Computed values

Co4Pt [I4/m] (spins parallel) was studied in PBEsol, where its average DOS within approximately ±0.4 eV of the Fermi level equals 1.179 states/eV per atom, its spin polarization near the Fermi level equals -52.31 % and its maximum spin magnetic moment on a single atom equals 1.637 μB.
Within PET-OMat-S (machine-learned potential), NbNi4 [R-3m] (remark: without LO-TO splitting) is found to have an ω_max(Γ) of 276 1/cm.
W6Os7 [R-3m] was studied in LDA, where its average DOS within approximately ±0.4 eV of the Fermi level equals 0.834 states/eV per atom.
CdHg3Mg4S2Se6 [Cm] was studied in HSE06, where its calculated E_g^dir equals 1.204 eV.
AgCu3Bi3 [I4mm] was studied in BLYP, where its average DOS within approximately ±0.2 eV of the Fermi level equals 0.399 states/eV per atom.
Within LAK, Al4CO4 [Cmc2_1] is found to have a mean atomic volume of 12.5 A^3/atom. Measurements on it find a volume of 12.46 Å³/atom (diffraction).
NpPd2Si2 [I4/mmm] (+3.6% biaxial strain in the (110) plane) was studied in AM05 (remark: not the ground state), where its average DOS within approximately ±0.2 eV of the Fermi level equals 1.972 states/eV per atom, its spin polarization near the Fermi level equals 73.74 % and its maximum spin magnetic moment on a single atom equals 3.563 μB.
Y2ScZn6Al6 [Fmmm] (-1.2% uniaxial strain along [001]) was studied in r2SCAN, where its lattice constant a equals 5.690 angstrom, its b-axis lattice constant equals 11.04 angstrom, its c-axis length equals 16.86 angstrom, its ρ_calc equals 4.872 g/cm^3, its mean NN distance equals 2.569 angstrom and its minimum distance from Y to its nearest neighbors equals 3.048 angstrom.
LiLa2RuO6 [C2/m] (-3.6% biaxial strain in the (001) plane, other dimensions held) was studied in HSE06, where its calculated band gap equals 2.09 eV.
Cs2AgBiBr6 double perovskite (at 3 GPa) was studied in r²SCAN+D3(BJ), where its calculated E_g^dir equals 2.690 eV. Experimentally, Cs2AgBiBr6 (Fm-3m) has a smallest direct gap of 2.5 eV (film, optical absorption).
Within r2SCAN, TaTi [P4/nmm] (+1.5% biaxial strain in the (100) plane) is found to have a mean atomic volume of 17.9 A^3/atom.
Within r2SCAN, NbAg5Zn4 [P4/mmm] is found to have an average DOS within approximately ±0.2 eV of the Fermi level of 0.391 states/eV per atom.
PtS2 [R-3m] was studied in SevenNet-l3i5+D3(BJ) (machine-learned potential) (remark: doubtful: it relaxed to a cell whose proportions differ from the given one's by over 8%), where its mean atomic volume equals 20.8 A^3/atom. As measured, PtS2 (P-3m1) has a volume of 18.26 Å³/atom (diffraction).
Within PBEsol, In2TeS [Ima2] (+2.4% biaxial strain in the (001) plane) is found to have a strain energy of 4.915 meV per atom and a direction-averaged in-plane stress σ_ip (positive for tension) of 1.151 GPa.
Within optPBE-vdW, MgCu2-type ScNi2 is found to have a Poisson's ratio (Voigt–Reuss–Hill average) of 0.317, a polycrystalline longitudinal elastic wave velocity v_l of 5.768 km/s, a S-wave velocity of the polycrystalline material of 2.989 km/s and a Θ_D (elastic) of 414.9 K.
Within PBEsol, ZrPd5Zn [P4/mmm] is found to have a lowest optical-branch frequency at the BZ center (negative for an imaginary mode) of 101.6 1/cm.
Within SOGGA, CsGdO2 [P6_3/mmc] is found to have a maximum spin magnetic moment on a single atom of 6.773 μB.
Mg7S5SeTe [R3m] was studied in PET-OMat-S (machine-learned potential), where its arithmetic mean of the Voigt and Reuss shear moduli equals 16.30 GPa, its VRH Young's modulus equals 43.96 GPa, its elastic modulus C11 equals 72.26 GPa, its elastic modulus C12 equals 38.87 GPa, its elastic modulus C13 equals 35.53 GPa and its elastic modulus C33 equals 71.93 GPa.
Pb2ScBiO6 [Fm-3m] was studied in r2SCAN, where its mean atomic volume equals 14.2 A^3/atom.
Ni8Sb2P [C2/m] (on the lattice of Ni8As2P) was studied in r2SCAN, where its average DOS within approximately ±0.4 eV of the Fermi level equals 0.526 states/eV per atom.
TiTaCr2C4 [R-3m] (on the lattice of ZrTaCr2C4) was studied in HLE17, where its total magnetic moment per atom equals 0.58 μB/atom.
NbW3S7Se [P3m1] (at 1 GPa) was studied in GFN1-xTB (tight binding), where its calculated band gap equals 0.00 eV.
Within PBEsol, Mn3FeNi12 [Im-3m] (remark: doubtful) is found to have a total magnetic moment per atom of 1.21 μB/atom.
Mg3HfAu4 [P4/mmm] was studied in HSE06, where its calculated band gap equals 0.00 eV.
LiYO2 [P4/nmm] was studied in PET-OMat-S (machine-learned potential), where its arithmetic mean of the Voigt and Reuss shear moduli equals 30.19 GPa, its VRH Young's modulus equals 83.00 GPa, its elastic modulus C11 equals 223.9 GPa, its elastic modulus C12 equals 45.37 GPa, its elastic modulus C13 equals 58.92 GPa and its elastic modulus C33 equals 219.2 GPa.
WMoSSe3 [Pm] was studied in MACE-MPA-0+D3(BJ) (machine-learned potential), where its mean atomic volume equals 20.0 A^3/atom.
Within r²SCAN+D3(BJ), CaAs [Fm-3m] (remark: doubtful: it includes the strain energy of another functional's geometry) is found to have a formation enthalpy of -0.92 eV/atom.
In4Al3P6Sb [R3m] (on the lattice of In4Ga3P6Sb) was studied in r2SCAN, where its B_0 equals 72 GPa.
Ti5ZnGa2 [I4/mmm] was studied in BEEF-vdW, where its calculated band gap equals 0.00 eV.
Ru2V2CN3 [Cmmm] (on the lattice of Ti2V2CN3) was studied in r2SCAN, where its mean NN distance equals 2.074 angstrom and its mean Ru-site bond distance (CN = 6) equals 2.097 angstrom.
LaScH2I4 [C2/m] was studied in HSE06+D3(BJ), where its calculated E_g^dir equals 3.289 eV and its hole conductivity effective mass (directional harmonic mean) equals 1.343 m_0.
Within SevenNet-0 (machine-learned potential), face-centered cubic Ni (+1.5% biaxial strain in the (110) plane) is found to have a mean atomic volume of 11.0 A^3/atom. In the lab, unstrained Ni (Fm-3m) shows a volume of 10.94 Å³/atom (diffraction).